Computed values

Crystal & Symmetry & Case & lab value & Functional & Volume [A^3/atom] \\
\hline
LaCu2BiO2S2 & Cmm2, #35 & - & - & SevenNet-0 (machine-learned potential) & 16.7 \\
InGa2Sc3N6 & Amm2, #38 & ε_biax = +2% in the (001) plane & - & PET-MAD-S 1.6 (machine-learned potential) & 13.0 \\
Ga3B4N4P3 & R3m, #160 & at 3 GPa & - & rev-vdW-DF2 & 11.1 \\
CsVCl6 & F-43m & - & - & PET-OMat-S (machine-learned potential) & 35.7 \\
InB2Al4N7 & R3m & - & - & PET-MAD-S 1.6 (machine-learned potential) & 9.8 \\
IrRh4 & I4/m, #87 & - & - & SevenNet-0 (machine-learned potential) & 14.3 \\
TiAl3-type Pd3In & I4/mmm & -2% biaxial strain in the (001) plane & - & MS-B86bl & 15.7 \\
Y2V2CSi2 & C2/m & - & - & GGA-PBEsol & 16.4 \\
Ti2BiSb3 & Fmm2 & - & - & GGA-PBEsol & 21.6 \\
Co3PtPd & R3m, #160 & magnetic ordering: ferromagnetic & - & r²SCAN & 12.8 \\
TiZn7 & Fm-3m & - & - & SevenNet-0 (machine-learned potential) & 15.4 \\
C6H8N2 & P2_1/c, #14 & at 4.5 GPa & C6H8N2 (P21/c) at ambient pressure: volume 9.10 Å³/atom (20 K, diffraction) & rVV10 & 7.2 \\
W2Ge & P-31m, #162 & - & - & r²SCAN & 18.6 \\
CeV2 & P6/mmm, #191 & - & - & GGA-PBEsol & 18.1 \\
carbon dioxide & Pbcn, #60 & at 4.5 GPa & CO2 (Pa-3) at ambient pressure: volume 14.82 Å³/atom (150 K, diffraction) & HSE06+D3 & 11.8 \\
ordered Ti0.5Zr0.5O2 & C2/m, #12 & uniaxial [001] strain of +3% & - & PET-OMat-S (machine-learned potential) & 13.8 \\
Pb3TaHf2O9 & P-3m1, #164 & - & - & r²SCAN & 13.8 \\
Zr9Pd11 & I4/m, #87 & at 8 GPa & - & EAM (force field) & 18.3 \\
C10H6Cl2AgI4N2 & P-1, #2 & - & - & r²SCAN+D3(BJ) & 17.9 \\
SnPSe & Pnna & - & - & rev-vdW-DF2 & 27.4 \\
Mn2CoPb & F-43m & - & - & SOGGA & 14.1 \\
Lu2Pb2O7 & Fd-3m, #227 & - & - & GGA-PBEsol & 13.4 \\
S & P21/c & at 6 GPa & S (Fddd) at ambient pressure: volume 26.15 Å³/atom (293 K, diffraction) & HSE06+D3 & 20.0 \\
Cs2TeO3 & P321 & - & - & OFR2 & 25.7 \\
Ag2CdSiTe4 & I-4, #82 & - & - & HSE & 31.7 \\
BeHg3Se2Te2 & Cmm2 & - & - & PET-MAD-S 1.6+D3(BJ) (machine-learned potential) & 28.3 \\
NiMoF6 & R-3, #148 & uniaxial [0001] strain of +1.2% & - & GGA-PBEsol & 12.7 \\
CdCoAl4O8 & F-43m, #216 & - & - & MACE-MPA-0 (machine-learned potential) & 10.3 \\
Ni5Cu3 & R-3m, #166 & - & - & GGA-PBEsol & 10.7 \\
ZnSb2O6 & C2/m & at 15 GPa & ZnSb2O6 (P42/mnm) at ambient pressure: volume 11.19 Å³/atom (diffraction) & r²SCAN & 11.0 \\
ordered Hf0.5Zr0.5Mn2 & F-43m, #216 & noncollinear tetrahedral spin configuration & - & GGA-PBEsol & 13.6 \\
LaRu2GeSi & I4mm & +2.25% biaxial strain in the (001) plane & - & PET-MAD-S 1.6 (machine-learned potential) & 18.7 \\